AlGa7P8 [F-43m, cubic] was studied in r2SCAN, where its bulk modulus B_0 equals 88 GPa.

Within r2SCAN, ZrPbO4 [P2/c, monoclinic] is found to have a bulk modulus B_0 of 150 GPa.

Al3Cu2Ba [Cmcm, orthorhombic] was studied in r2SCAN, where its bulk modulus B_0 equals 75 GPa.

V6Mg2Cu4O21 [P1, triclinic] was studied in r2SCAN+U, where its bulk modulus B_0 equals 74 GPa.

Within r2SCAN+rVV10, MoLaO4 [P21/c, monoclinic] is found to have a bulk modulus B_0 of 144 GPa.

Within r2SCAN+rVV10, jeppeite (Ti6K2O13) [C2/m, monoclinic] is found to have a bulk modulus B_0 of 131 GPa.

TaS2 [P63/mmc, hexagonal] was studied in r2SCAN, where its bulk modulus B_0 equals 40 GPa.

Within r2SCAN, Al2NbTi3C2 [P3m1, trigonal] is found to have a bulk modulus B_0 of 157 GPa.

Within r2SCAN, CrB-type NbB is found to have a bulk modulus B_0 of 273 GPa.

Within r2SCAN+rVV10, HAsO2 [Pna21, orthorhombic] is found to have a bulk modulus B_0 of 16 GPa.

Within r2SCAN, ScNb2O6 [P21/c] is found to have a bulk modulus B_0 of 211 GPa.

Within PBEsol, CoFe4Ge [P4/mmm, tetragonal] is found to have a bulk modulus B_0 of 218 GPa.

Within r2SCAN, Zn3Co [I4/mmm, tetragonal] is found to have a bulk modulus B_0 of 131 GPa.

Within r2SCAN+rVV10, FeB-type PtY is found to have a bulk modulus B_0 of 114 GPa.

Within r2SCAN+rVV10, Ti5NbC3 [C2/m] is found to have a bulk modulus B_0 of 206 GPa.

Within r2SCAN, PdPt2Si [Cmcm, orthorhombic] is found to have a bulk modulus B_0 of 219 GPa.

Within r2SCAN, skutterudite IrP3 [Im-3, cubic] is found to have a bulk modulus B_0 of 183 GPa.

Within r2SCAN, perovskite PdLaO3 is found to have a bulk modulus B_0 of 174 GPa.

Rh5VMg2B2 [P4/mbm, tetragonal] was studied in r2SCAN, where its bulk modulus B_0 equals 207 GPa.

Within r2SCAN, BeCu2GeS4 [I-42m, tetragonal] is found to have a bulk modulus B_0 of 89 GPa.

Within r2SCAN, YGe2 [Cmmm] is found to have a bulk modulus B_0 of 76 GPa.

Within r2SCAN+D4, ScTe5 [Cmcm, orthorhombic] is found to have a bulk modulus B_0 of 22 GPa.

Within r2SCAN+rVV10, ZnNaSb2 [Pmmn, orthorhombic] is found to have a bulk modulus B_0 of 32 GPa.

B2 RhY [Pm-3m, cubic] was studied in r2SCAN+rVV10, where its bulk modulus B_0 equals 121 GPa.

Within r2SCAN+rVV10, Pt5Sr [P6/mmm, hexagonal] is found to have a bulk modulus B_0 of 185 GPa.

ZrY4Si3 [P-31m, trigonal] was studied in r2SCAN, where its bulk modulus B_0 equals 81 GPa.

Within r2SCAN, La4N3F [Pm-3m, cubic] is found to have a bulk modulus B_0 of 123 GPa.

Hf3MgN4 [C2/m, monoclinic] was studied in r2SCAN, where its bulk modulus B_0 equals 246 GPa.

Within r2SCAN+rVV10, BiPO4 [P21/m, monoclinic] is found to have a bulk modulus B_0 of 73 GPa. As measured, BiPO4 (monazite-type monoclinic (phase II), P21/c) has a bulk modulus of 101 GPa (300 K, high-pressure powder XRD).

Ti2In6O13 [R-3, rhombohedral] was studied in r2SCAN, where its bulk modulus B_0 equals 162 GPa.

Ti4HfN4 [I4/m, tetragonal] was studied in r2SCAN, where its bulk modulus B_0 equals 246 GPa.

Ta5As4 [I4/m] was studied in r2SCAN, where its bulk modulus B_0 equals 137 GPa.